First-principles data

## HfNbZr2Ti4As4 [Amm2]
HSE06 results
volume: 17.0 Å³/atom

## Fe₂Sb₂SeS [P1̄, #2]
PBEsol results
remark: doubtful
hole mass (harmonic mean over directions): 1.901 m_e

## HfGeTe [P4/nmm, #129]
r2SCAN results
remark: doubtful: it includes the strain energy of another functional's geometry
formation energy: -0.73 eV/atom

## HfZr2TiN4 [P3m1]
r2SCAN results
density of states within about 0.2 eV of the Fermi level: 0.284 states/eV per atom

## IrLi₂Si₃(101̄0) slab [P6₃/mmc, #194], 12.9 Å slab
r2SCAN results
work function: 3.76 eV

## Al₉Cu₂Ni₂Pt₂ [P3̄m1, #164], Zn incorporated on the Al sublattice (next to 6 Ni), 1/27 substitution
GAM results
substitution energy: 0.61 eV

## TiSn₂O₄ [P4₂/mbc, #135], Ir incorporated on the Sn sublattice, 1/8 substitution
MS-B86bl results
calculated widest gap near the Fermi level: 0.693 eV
calculated gap between filled and empty levels: 0.693 eV
expt.: undoped TiSn2O4 (P42/mbc): band gap 1.5 eV (powder, surface photovoltage spectroscopy)

## IrCoCuAl [F-43m], (110) surface, 8.2 Å film
optPBE-vdW results
work function: 4.96 eV

## Hf5Zr2N7 [I4/mmm]
r2SCAN results
density of states within about 0.4 eV of the Fermi level: 0.298 states/eV per atom

## Sr2AlNbO6 [Fm-3m], Mo substituting for Nb, 1 in 4
HSE06 results
remark: doubtful: it includes the strain energy of another functional's geometry
substitution energy: 3.68 eV

## Al₄AuPt [P4/mmm, #123], Pb incorporated on the Al sublattice, 1/16 substitution
SCAN+rVV10 results
remark: doubtful: it includes the strain energy of another functional's geometry
substitution energy: 2.08 eV

## Ga₄BNP₄ [Cm, #8]
PBEsol results
lowest optical phonon at the zone centre (negative if imaginary): 82.84 cm⁻¹

## BiSr₄Br₅ [C2/m, #12], neutral vacancy on the Br sublattice (site 3 of 3), 30 atoms/cell
PBEsol results
remark: doubtful
calculated widest gap near the Fermi level: 0.483 eV

## Zr3Au2Al [Fd-3m], Mo substituting for Zr, 1 in 12
r2SCAN results
mean distance from the doped site to its 14 nearest neighbours: 3.124 Å
change in volume per atom: -1.268 %

## GaMn₂W(110) slab [Fm3̄m, #225], 6.2 Å slab
PBEsol results
work function: 4.85 eV

## Al₁₂NiCu [R3̄, #148]
r2SCAN results
reflectance at 589 nm: 76.08 %
refractive index at 589 nm: 2.728
extinction coefficient at 589 nm: 5.632
refractive index at 193 nm: 0.390
extinction coefficient at 193 nm: 2.393